DFT results

crystal; symmetry; system; theory; bulk modulus [GPa]; experimental value
rock salt PbSe; Fm-3m; -; DFT (PBEsol); 54; bulk modulus 54 GPa (clausthalite)
CuTa; Pm-3m; relaxed from P4/mmm; PET-OMat-S (machine-learned potential); 185; -
Br2KPSn; P-6m2; -; PET-MAD-S 1.6 (machine-learned potential); 29; -
Ge2Si3Sn; P3m1; -; DFT (LDA); 73; -
Ge3Si3N8; R3; -; DFT (LDA); 235; -
Al10MoW; P312; -; EAM (force field); 69; -
C15 Al2La; -; -; DFT (PBE); 67; bulk modulus 69 GPa
InSb; -; -; DFT (r2SCAN); 43; bulk modulus 47 GPa (zincblende)
InTe; P63/mmc; -; DFT (PBEsol); 32; InTe (I4/mcm): bulk modulus 28.7 GPa (high-pressure diffraction)
CdBe3SSe3; R3m; -; DFT (LDA); 79; -
HfAl; P4/mmm; on the lattice of TiAl; DFT (r2SCAN); 197; -
AgF3Rb; Pm-3m; relaxed from I4/mcm; DFT (LDA); 82; -
Mg2CdZn3Te6; P3m1; -; PET-MAD-S 1.6 (machine-learned potential); 40; -
In3Al2As3Bi2; R3m; -; PET-OMat-S (machine-learned potential); 43; -
MoO4W; P-6m2; -; PBE+D3(BJ); 107; -
AsBiGa3P; Imm2; -; MACE-MPA-0 (machine-learned potential); 56; -